Simulation summary

orthorhombic copper germanate by r2SCAN+D3, with HSE06's ε∞ -> total (electronic + ionic) dielectric constant 6.7
zincospiroffite (O8Te3Zn2) by DFT (LDA) -> total (electronic + ionic) dielectric constant 17.5; vs experiment: static permittivity 16.2 (polycrystal, microwave measurement)